orthorhombic CHfSi in #43 (pressure: 1.5 GPa) was studied in DFT-PBE, where its volume equals 14 Å³ per atom.
trigonal Ga4SSe3 in #156 was studied in PET-OMat-S+D3(BJ) (machine-learned potential), where its volume equals 24 Å³ per atom.
cubic AlSb ((111) biaxial strain, ε = +4.5%) was studied in MACE-MPA-0 (machine-learned potential), where its volume equals 32 Å³ per atom. In experiments on unstrained AlSb (F-43m), the volume is 28.86 Å³/atom (diffraction).
Within DFT-PBE, tetragonal Pb3STe2 in #139 ((001) biaxial strain, ε = +1.6%) is found to have a volume of 34 Å³ per atom.
triclinic S4Se2Sn3 in #2 was studied in PBE+D3(BJ), where its volume equals 24 Å³ per atom.
Within DFT-PBE, anti-Ruddlesden-Popper OSb2Sr4 in #139 is found to have a volume of 31 Å³ per atom.
tetragonal Al3Cu2Ir in #123 was studied in PET-OMat-S (machine-learned potential), where its volume equals 13 Å³ per atom.
Ba2ZrTiO6 in Pmm2 (-1% biaxial strain in the (001) plane) was studied in DFT-PBEsol, where its volume equals 14 Å³ per atom.
RuFe2Pt in P4/mmm was studied in SevenNet-0 (machine-learned potential) (remark: not the ground state), where its volume equals 14 Å³ per atom.
Within DFT-PBEsol, ZrAl3-type Pd3Tl in I4/mmm (+1% biaxial strain in the (110) plane) is found to have a volume of 16 Å³ per atom.
trigonal S4SbV in #156 ((0001) biaxial strain, ε = -3%) was studied in PBE+D3(BJ), where its volume equals 19 Å³ per atom.
cubic AsGa (under uniaxial strain of +1% in the [110] direction) was studied in SevenNet-0 (machine-learned potential), where its volume equals 24 Å³ per atom. When unstrained AsGa (F-43m) is measured, the volume is 22.59 Å³/atom (diffraction).
Within SevenNet-0 (machine-learned potential), orthorhombic Al3CuNiRu in #63 (remark: doubtful: it relaxed to a cell whose proportions differ from the given one's by over 8%) is found to have a volume of 13 Å³ per atom.
Within DFT-PBE, MgIn2SbP in P63mc is found to have a volume of 27 Å³ per atom.
Within DFT-PBEsol, NbTiGe2 in Pmmm is found to have a volume of 16 Å³ per atom.
CrMoN2 in P-3m1 was studied in DFT-PBEsol, where its volume equals 9 Å³ per atom.
Within PBE+D3(BJ), monoclinic Pt4S10Ta in #12 is found to have a volume of 18 Å³ per atom.
Within DFT (LDA), rhombohedral AlInPSb in #160 ((0001) biaxial strain, ε = -1%) is found to have a volume of 26 Å³ per atom.
NaI in Fm-3m (-3% uniaxial strain along [111]) was studied in DFT-PBEsol, where its volume equals 32 Å³ per atom. Experimentally, unstrained NaI (Fm-3m) has a volume of 33.90 Å³/atom (diffraction).
Within PET-OMat-S (machine-learned potential), CeCu3GaAl in P2/m (-1.2% biaxial strain in the (010) plane) is found to have a volume of 16 Å³ per atom.
trigonal AlGaN2 in #156 was studied in SevenNet-0 (machine-learned potential), where its volume equals 11 Å³ per atom.
hexagonal Al3Cu3Ni2 in #187 was studied in DFT-PBE, where its volume equals 13 Å³ per atom.
tetragonal CoO3Sb in #99 ((001) biaxial strain, ε = +0.8%) was studied in rev-vdW-DF2, where its volume equals 13 Å³ per atom.
InN in P63/mmc was studied in DFT-PBEsol, where its volume equals 13 Å³ per atom. As measured, InN (P63mc) has a volume of 15.39 Å³/atom (diffraction).